Computed values

According to TPSS, rocksalt hafnium(III) nitride in Fm-3m has a density of electronic states g(E) within roughly 0.2 eV on either side of the Fermi level of 0.299 states/eV per atom and a mean Fermi velocity ⟨v_F⟩ of 11.06 10⁵ m/s. At the MACE-MPA-0 (machine-learned potential) level, Na2NbBiO6 in R-3 shows a min. optical phonon freq. at Γ (imag. as negative) of -27.80 1/cm. At the DFT (PBEsol) level, zinc-blende HgSe in F-43m (remark: without LO-TO splitting) shows a highest Γ-point phonon frequency of 125 1/cm. In the lab, it shows a highest zone-centre phonon of 133 cm⁻¹ (90 K, Raman scattering). At the PW91 level, Ag5CuIn2 in Pmm2 shows a density of electronic states g(E) within roughly 0.2 eV on either side of the Fermi level of 0.339 states/eV per atom. At the SevenNet-l3i5 (machine-learned potential) level, NiAg in R-3m ((11-20) biaxial strain, ε = +3%) shows a strain-induced change in total energy of 15.92 meV atom⁻¹ and a ⟨σ_∥⟩ (tension positive) of 5.593 GPa. According to r2SCAN meta-GGA, TlAg3Se2 in C2/m (-0.8% biaxial strain in the (001) plane) has a strain-induced change in total energy of 0.455 meV atom⁻¹ and a ⟨σ_∥⟩ (tension positive) of -0.371 GPa. According to DFT (PBEsol), Pd3PtGe2Si2 in Pm has a D(E_F) of 0.234 states/eV per atom. According to PET-MAD-S 1.6 (machine-learned potential), FeB-type titanium monosilicide ((010) biaxial strain, ε = -0.8%) has a strain-induced change in total energy of 1.635 meV atom⁻¹ and a ⟨σ_∥⟩ (tension positive) of -2.133 GPa.